r²SCAN predicts that the (10-1) surface of Ba2GaSnN (barium gallium tin nitride) (space group P2_1/m) has a work function of 3.06 eV.
r²SCAN gives the (001) surface of CoAl2Si2 (cobalt aluminum silicide) (space group C2/m) (ISPIN = 1) a work function of 5.11 eV.
r²SCAN gives the (211) surface of Zr6CN2 (space group P4_2/mnm) a work function of 3.16 eV.
r²SCAN predicts that the (116) surface of ZrPt2In7 intermetallic (space group I4/mmm) has a work function of 4.32 eV.
r²SCAN+rVV10 predicts that the (110) surface of Ti2ReOs intermetallic (space group Fm-3m) has a work function of 4.73 eV.
r²SCAN gives the (100) surface of SrCdAl3 (space group I4mm) a work function of 3.64 eV.
r²SCAN gives the (210) surface of Sc2Ge (scandium germanide) (space group Pnma) a work function of 3.66 eV.
PBEsol predicts that the (001) surface of Mg3Au6In intermetallic (space group P2_1/m) has a work function of 4.35 eV.
r²SCAN+rVV10 gives the (110) surface of Ti3NiZn2 (space group P4mm) (no spin) a work function of 4.58 eV.
r²SCAN predicts that the (170) surface of LuCuGa2 (space group Cmcm) has a work function of 4.06 eV.
r²SCAN predicts that the (10-11) surface of HfTi2 intermetallic (space group P6/mmm) has a work function of 3.93 eV.
r²SCAN predicts that the (116) surface of ZrCo2B2 (zirconium cobalt boride) (space group I4/mmm) (ISPIN = 1) has a work function of 4.13 eV.
r²SCAN gives the (012) surface of Y2Sc3Pd4Si6 (space group Immm) a work function of 3.67 eV.
r²SCAN gives the (110) surface of Ti2IrB2 (space group Pnnm) a work function of 4.23 eV.
r²SCAN gives the (001) surface of praseodymium monosilicide (space group Pnma) a work function of 2.82 eV.
r²SCAN predicts that the (100) surface of beta-tantalum (space group P4_2/mnm) has a work function of 3.92 eV. Experimentally, Ta (Im-3m) has a work function of 4.1 eV (single crystal, (100) face, value recommended in a review of measurements).
r²SCAN+rVV10 predicts that the (110) surface of half-Heusler CuMgSb has a work function of 3.96 eV.
r²SCAN predicts that the (321) surface of Y12Ni6Tl intermetallic (space group Im-3) has a work function of 3.27 eV.
r²SCAN predicts that the (10-10) surface of Zr6Ti4Al3Sb3 (zirconium titanium aluminum antimonide) (space group P-62m) has a work function of 4.49 eV.
r²SCAN gives the (013) surface of Ti7Ta8CoC16 (titanium tantalum cobalt carbide) (space group P-1) (ISPIN = 1) a work function of 3.83 eV.
r²SCAN+rVV10 predicts that the (001) surface of KPtSb2 (potassium platinum antimonide) (space group Cmcm) has a work function of 3.77 eV.
r²SCAN predicts that the (010) surface of HfTi5C3 (hafnium titanium carbide) (space group C2/m) has a work function of 3.48 eV.
r²SCAN gives the (210) surface of triiron silicide (space group Fm-3m) a work function of 4.34 eV.
r²SCAN predicts that the (201) surface of YB4 (space group P4/mbm) has a work function of 3.63 eV. As measured, YB4 (phase not stated) has a work function of 3.2 eV (1530 to 1890 K, Richardson value, powder cathode on Ta after conditioning, thermionic emission).
r²SCAN+rVV10 gives the (221) surface of Li2PdSb (lithium palladium antimonide) (space group Fm-3m) a work function of 3.62 eV.
r²SCAN gives the (100) surface of VFe4 intermetallic (space group Fmmm) a work function of 3.79 eV.
r²SCAN gives the (201) surface of Sc2Cu2In intermetallic (space group P4/mbm) a work function of 3.73 eV.
r²SCAN gives the (0001) surface of hcp platinum a work function of 5.82 eV. Measurements on Pt (fcc, Fm-3m) find a work function of 5.5 eV (polycrystal).
r²SCAN predicts that the (110) surface of Zr4CoAg intermetallic (space group P4/mcc) (ISPIN = 1) has a work function of 3.28 eV.
r²SCAN+rVV10 predicts that the (001) surface of BaIrAs2 (space group Cmcm) has a work function of 3.41 eV.
r²SCAN+rVV10 predicts that the (310) surface of BaCaSb3 (barium calcium antimonide) (space group Pnna) has a work function of 3.53 eV.
r²SCAN gives the (0001) surface of Fe3GaSn2 intermetallic (space group P6/mmm) a work function of 4.83 eV.